formula	space group	case	lab value	method	remark	result
tetragonal ScNb4Cu	P4/mmm	-	-	hybrid DFT (HSE06)	-	N(E) within ~0.2 eV of E_F 0.808 states/eV per atom
BaMg2Zn2	I4/mmm	-	-	DFT (LDA)	-	N(E) within ~0.2 eV of E_F 0.775 states/eV per atom
tetragonal TiNbSi	P4/nmm	-	-	HISS	-	N(E) within ~0.2 eV of E_F 0.392 states/eV per atom
trigonal Ru2Ni	P-3m1	+0.8% isotropic strain within the (0001) plane	-	HISS	-	N(E) within ~0.2 eV of E_F 0.889 states/eV per atom; average Fermi velocity 5.452 10⁵ m/s
monoclinic Hf2Zr4B3C	C2	-	-	r2SCAN+SOC	-	N(E) within ~0.2 eV of E_F 0.506 states/eV per atom
trigonal CsKHgF6	P3m1	lattice parameters set to CsRbHgF6 values	-	mTASK	doubtful: the average over energy may be far from the value at the Fermi level itself, and can even change the other way	N(E) within ~0.2 eV of E_F 1.109 states/eV per atom
monoclinic TiSnSe4	C2/m	+1.2% isotropic strain within the (100) plane	-	OFR2	-	N(E) within ~0.2 eV of E_F 0.355 states/eV per atom
rhombohedral Sb3Ga2N4As	R3m	-	-	DFT-PBEsol	-	N(E) within ~0.2 eV of E_F 0.283 states/eV per atom
TiAu4	I4/m	-1.5% uniaxial strain along [100]	-	DFT (LDA)	-	N(E) within ~0.2 eV of E_F 0.717 states/eV per atom
tetragonal YCuGa2Al4	P4/mmm	-	-	DFT (r2SCAN)	-	N(E) within ~0.2 eV of E_F 0.246 states/eV per atom
LaRhGe	I41md	-	-	hybrid DFT (HSE06)	-	N(E) within ~0.2 eV of E_F 0.437 states/eV per atom
δ′-NbN	P63/mmc	at 10 GPa	NbN (hexagonal epsilon-NbN, P63/mmc) at ambient pressure: shear modulus = 200.5 GPa (ceramic, 300 K, ultrasonic interferometry); NbN (ε, hexagonal, P63/mmc) at ambient pressure: Young's modulus = 480 GPa	DFT (r2SCAN)	-	N(E) within ~0.2 eV of E_F 0.173 states/eV per atom; average Fermi velocity 4.794 10⁵ m/s; Voigt–Reuss–Hill shear modulus 230.7 GPa; modulus of elasticity (Hill average) 574.6 GPa; c11 677.2 GPa; c12 256.5 GPa
orthorhombic Zr3Mo	Cmmm	lattice parameters set to Ta3Mo values	-	DFT-PBEsol	-	N(E) within ~0.2 eV of E_F 1.074 states/eV per atom
orthorhombic FeMn3B2	Fmm2	+2% biaxial strain in (001), no Poisson relaxation	-	rMS-RPBEl	-	N(E) within ~0.2 eV of E_F 1.075 states/eV per atom; strain energy 14.18 meV atom⁻¹; direction-averaged in-plane stress σ_ip (positive for tension) 13.38 GPa
orthorhombic Ca2BiSb2	Immm	-	-	TM	-	N(E) within ~0.2 eV of E_F 0.402 states/eV per atom
orthorhombic Ta4RhCu	Cmmm	-	-	WC	-	N(E) within ~0.2 eV of E_F 1.006 states/eV per atom
tetragonal CoNiTe2O2	P4mm	+1.2% isotropic strain within the (001) plane	-	DFT (r2SCAN)	-	N(E) within ~0.2 eV of E_F 0.446 states/eV per atom; degree of spin polarisation around E_F 8.47 %; maximum local spin moment 2.305 Bohr magnetons
tetragonal MnPtCu2	I4/mmm	+1.5% axial strain in the [110] direction	-	DFT (r2SCAN)	-	N(E) within ~0.2 eV of E_F 0.338 states/eV per atom; average Fermi velocity 7.155 10⁵ m/s; degree of spin polarisation around E_F -24.45 %; maximum local spin moment 4.085 Bohr magnetons; strain energy 1.613 meV atom⁻¹; longitudinal stress in uniaxial tension (+) or compression (−) 2.491 GPa
orthorhombic ReVB2	Amm2	-	-	HSEsol	-	N(E) within ~0.2 eV of E_F 0.353 states/eV per atom; average Fermi velocity 6.076 10⁵ m/s
hexagonal Mg3Ir2PdIn3	P-62m	-	-	hybrid DFT (HSE06)	-	N(E) within ~0.2 eV of E_F 0.335 states/eV per atom
tetragonal LaAuZn2Sn	I4mm	-	-	WC	-	N(E) within ~0.2 eV of E_F 0.410 states/eV per atom
tetragonal SrAuIn2Ge	I4mm	+0.5% axial strain in the [110] direction	-	DFT (r2SCAN)	-	N(E) within ~0.2 eV of E_F 0.235 states/eV per atom; strain energy 0.141 meV atom⁻¹; longitudinal stress in uniaxial tension (+) or compression (−) 0.375 GPa
MoTaNb2C2	P3m1	-	-	WC	-	N(E) within ~0.2 eV of E_F 0.372 states/eV per atom
orthorhombic Pd3Cu2Ge	Cmmm	-2% axial strain in the [010] direction	-	DFT-PBEsol	-	N(E) within ~0.2 eV of E_F 0.259 states/eV per atom; strain energy 1.992 meV atom⁻¹; longitudinal stress in uniaxial tension (+) or compression (−) -2.409 GPa